First-principles data

As2Te2S [#166]; strained cells' levels (r2SCAN, without spin-orbit coupling); deformation potential constant E_1 for electrons 4.9 eV
GaIn2 [#12], (201)-oriented surface; r2SCAN+rVV10; surface energy σ 0.42 J/m^2
Be2MgN2 [#164]; r2SCAN with the gap of HSE06, with independent particles; largest principal refractive index at 1310 nm 2.09
Sc4SiSe3 [#139]; r2SCAN with the coupling to phonons; electronic heat capacity coefficient calculated with r2SCAN, after any correction for spin-orbit interaction 9.88 mJ/(mol K²)
YSb3Te6 [#11]; r2SCAN+rVV10; atomic volume 33.3 Å³/atom
Mg3ZnSe4 [P-43m]; r2SCANh; high-frequency dielectric constant 4.57; frequency of the lowest-lying optic mode at the zone centre 80 1/cm; highest phonon frequency at Γ with the non-analytical term correction 342 1/cm
Rb2Na3InO4 [Pnnm]; HSE06+D3; magnetization M 0.00 μ_B/atom
In2MgS4 [#227], temperature: 600, doping: 19; scattering in proportion to the density of states in r2SCAN with spin-orbit coupling; Seebeck coefficient α at 600 K for 10¹⁹ cm⁻³ electron doping with relaxation time τ ∝ 1/DOS -313 uV/K; Seebeck coefficient α at n_h = 10¹⁹ cm⁻³ and T = 600 K with relaxation time τ ∝ 1/DOS 581 uV/K
AgCrF6 [P-1], temperature: 300; HSE06 (remark: without scattering by spins); lattice thermal conductivity (LTC) along the highest-LTC direction, HSE06-BTE, 300 K 3.07 W/(m K); isotopically pure mean κ_L at 300 K (HSE06, BTE) 1.98 W/(m K); lattice thermal conductivity along the a axis at 300 K from the Boltzmann transport equation with HSE06 1.93 W/(m K); lattice thermal conductivity κ_b at 300 K from HSE06 BTE calculations 1.57 W/(m K); κ_L,c (300 K, BTE, HSE06) 3.07 W/(m K)
TbLi3P2 [#164], (01-12)-oriented surface; r²SCAN; surface energy σ 0.85 J/m^2
ZrTi3N4 [Cmmm]; r²SCAN; smallest eigenvalue of the plasma frequency tensor 7.12 eV; intermediate principal plasma energy normalized to the largest 0.99; flat-surface solar absorptance 22 %; luminous transmittance in daylight (200 nm film) 0.00 %; −ε_1/ε_2 at 555 nm 2.49; reflectance (555 nm) 76 %
Hg3BeTe4 [P-43m]; r²SCAN; atomic volume 31.8 Å³/atom
Ir2V [#141]; r²SCAN; atomic volume 13.8 Å³/atom
smithsonite (ZnCO3) [R-3c]; Boltzmann equation in r2SCAN; relative coherence contribution to the lattice thermal conductivity at 300 K (BTE, r2SCAN) 6.62 %; lattice thermal conductivity anisotropy κ_max/κ_min at 300 K (r2SCAN) 1.06; lowest directional κ_L at 300 K (r2SCAN) 5.16 W/(m K); mean phonon Γ/ω (r2SCAN, 300 K) 2.3 %; mean κ_lat at T = 300 K obtained by solving the phonon Boltzmann equation with r2SCAN force constants 5.27 W/(m K) [experiment: thermal conductivity = 2.56 W/(m K) (smithsonite, 298 K)]
NaGeTe2 [#2]; r²SCAN; theoretical density 4.36 g/cm³; energy above the convex hull of competing phases -16 meV atom⁻¹; cohesive energy (E_coh) 2.90 eV/atom
TiBi2O5 [#36]; r2SCAN+rVV10; wavenumber of the softest optical phonon 60 1/cm; highest phonon frequency at Γ with the non-analytical term correction 861 1/cm
Mg4Te3S [P-4m2], temperature: 600; Boltzmann equation in r2SCAN+rVV10; mean ratio of phonon line width to phonon frequency at 600 K (DFT-BTE, r2SCAN) 2.58 %
Y3Mg2Os [P4/mmm]; r²SCAN; formation energy -0.17 eV/atom
Rh5BaAs3 [#63]; r²SCAN; atomic volume 17.8 Å³/atom
Sn2Sc2Ca2O [#139]; Boltzmann equation in the hybrid HSE06; off-diagonal share of the lattice thermal conductivity at 300 K in an HSE06 BTE calculation 3.17 %; mean phonon Γ/ω (HSE06, 300 K) 1.8 %
TaVB4 [P6/mmm]; r²SCAN; magnetization M 0.00 μ_B/atom
orthorhombic perovskite VCaO3; r2SCAN+U; shear modulus μ 100 GPa; elastic modulus (E) 255 GPa
NaFeO2 [P63/mmc]; Meep, on r2SCAN+U with the gap of HSE06; wire-grid PER at 248 nm 16.3 dB; wire-grid transmittance T at λ = 248 nm 58 %
T2-MgAl2C2 [P-3m1], (10-12) surface; r²SCAN; surface energy σ 1.75 J/m^2
Ca2YW2O8(AsO4) [I41/a]; HSE06; calculated band-gap energy 5.46 eV
chalcopyrite LiGaTe2 [I-42d]; DD-r2SCANH with spin-orbit coupling; calculated band-gap energy 2.56 eV [experiment: band gap = 2.31 eV (chalcopyrite)]
Y2O4 [#164]; r²SCAN; magnetization M 0.00 μ_B/atom
SmCdGa [P-62m]; r²SCAN; theoretical density 8.04 g/cm³; energy above the convex hull of competing phases -14 meV atom⁻¹; D(E_F) 0.12 per eV per atom
SnSe2 [#43]; r²SCAN; atomic volume 36.0 Å³/atom [experiment: SnSe2 (P-3m1): volume = 25.74 Å³/atom (diffraction)]
Sr5Nb4O15 [P-3m1], gap: own, wavelength: 450, height: 90; MPB, on r2SCAN; minimum center-to-center spacing of two waveguides at a wavelength of 450 nm 583 nm
In3Se4 [#121]; r2SCAN+rVV10; calculated band-gap energy 0.00 eV [experiment: In3Se4 (phase not stated): optical gap = 0.55 eV (approximate, self-doped n-type)]
Ta4C3 [C2/m], (001) surface; r²SCAN; electron work function 3.66 eV